Simulation summary

PET-MAD-S 1.6 (machine-learned potential) predicts that Nb2SeS in Cm (+2% biaxial strain in the (001) plane) has a volume of 17.1 Å³ per atom.
DFT (PBEsol) gives Cs<sub>2</sub>AuRhF<sub>6</sub> in No. 225 a volume of 17.3 Å³ per atom.
r2SCAN meta-GGA gives TlTe<sub>2</sub> in No. 12 a volume of 35.1 Å³ per atom.
r2SCAN meta-GGA gives Cr3VAl4 in P4/mmm a volume of 14.2 Å³ per atom.
r2SCAN meta-GGA gives LaAgO2 in P63/mmc a volume of 19.4 Å³ per atom.
AM05 gives LiMgPtPb in No. 216 a volume of 17.7 Å³ per atom.
DFT (PBEsol) gives Nb<sub>2</sub>Ni in No. 69 (Fmm2 order) a volume of 15.1 Å³ per atom.
r2SCAN meta-GGA predicts that MgPbSnS<sub>3</sub> in No. 156 has a volume of 23.0 Å³ per atom.
PBEsol+D3 gives ZnSb2Te in R3m a volume of 29.4 Å³ per atom.
PET-OMat-S (machine-learned potential) predicts that HfTi<sub>2</sub>MoC<sub>2</sub>N<sub>2</sub> in No. 1 has a volume of 10.6 Å³ per atom.
DFT (PBEsol) predicts that Cu<sub>2</sub>Co<sub>2</sub>In<sub>3</sub>Sn in No. 25 has a volume of 16.5 Å³ per atom.
r2SCAN meta-GGA gives ZnLa2C2 in I4/mmm a volume of 19.8 Å³ per atom.
DFT (PBEsol) gives CdGa<sub>4</sub>P<sub>4</sub>Se in No. 8 (remark: doubtful: it relaxed to a cell whose proportions differ from the given one's by over 8%) a volume of 21.4 Å³ per atom.
DFT-LDA predicts that Sb4TeSe3Cl4 in P3m1 (-2.4% biaxial strain in the (0001) plane) has a volume of 26.5 Å³ per atom.
PET-MAD-S 1.6 (machine-learned potential) predicts that Li<sub>4</sub>CuBr<sub>5</sub> in No. 160 (+1% uniaxial strain along [11-20]) has a volume of 24.3 Å³ per atom.
MACE-MPA-0 (machine-learned potential) gives BaLi<sub>4</sub>Se<sub>3</sub> in No. 63 a volume of 22.1 Å³ per atom.
DFT-LDA gives 1T-PtSe<sub>2</sub> a volume of 20.1 Å³ per atom. Measurements on it find a volume of 20.18 Å³/atom (diffraction).
DFT-LDA gives Sc<sub>5</sub>Ag<sub>4</sub>Si in No. 123 a volume of 18.3 Å³ per atom.
HSE06 hybrid DFT gives ordered Mg<sub>0.6</sub>Hg<sub>0.4</sub>Se in No. 119 (+0.75% biaxial strain in the (001) plane) a volume of 27.7 Å³ per atom.
r2SCAN meta-GGA gives Fe<sub>14</sub>AlSi in No. 65 (remark: doubtful) a volume of 11.8 Å³ per atom.
r2SCAN+rVV10 gives PtRhNiAl<sub>3</sub> in No. 99 a volume of 13.0 Å³ per atom.
GFN1-xTB (tight binding) gives ordered InP<sub>0.5</sub>As<sub>0.5</sub> in No. 164 (P-3m1 order with 12% unlike pairs) (remark: doubtful: it relaxed to a cell whose proportions differ from the given one's by over 8%) a volume of 19.8 Å³ per atom.
PET-OMat-S (machine-learned potential) gives Ag<sub>6</sub>Cu<sub>2</sub>Zn in No. 69 a volume of 16.1 Å³ per atom.
DFT (PBEsol) gives MgSnZnSe3 in P3m1 a volume of 21.7 Å³ per atom.
PET-OMat-S+D3(BJ) (machine-learned potential) predicts that C<sub>5</sub>H<sub>8</sub>Cl<sub>8</sub>Ta<sub>2</sub>O<sub>5</sub> in No. 14 has a volume of 16.0 Å³ per atom.
r2SCAN+D3(BJ) predicts that C<sub>8</sub>H<sub>7</sub>BrO<sub>2</sub> in No. 2 (at 6 GPa) has a volume of 8.3 Å³ per atom. Experiment gives C8H7BrO2 (P-1) at ambient pressure a volume of 10.70 Å³/atom (173 K, diffraction).
rVV10 gives C<sub>4</sub>H<sub>12</sub>F<sub>4</sub>O<sub>2</sub>Se<sub>2</sub>Sn<sub>2</sub> in No. 2 a volume of 11.9 Å³ per atom.
PET-MAD-S 1.6+D3(BJ) (machine-learned potential) gives ScOI in No. 12 (-1% biaxial strain in the (100) plane) a volume of 21.8 Å³ per atom.
MACE-MPA-0 (machine-learned potential) predicts that CoNiCu in No. 129 has a volume of 11.3 Å³ per atom.
DFT (PBEsol) gives Zr<sub>2</sub>MoC<sub>2</sub> in No. 127 a volume of 12.6 Å³ per atom.
r2SCAN meta-GGA gives Ca<sub>6</sub>SnSiO<sub>2</sub> in No. 123 a volume of 21.7 Å³ per atom.
DFT-LDA predicts that Pb<sub>4</sub>Hg<sub>2</sub>Se<sub>5</sub>Te in No. 164 has a volume of 26.1 Å³ per atom.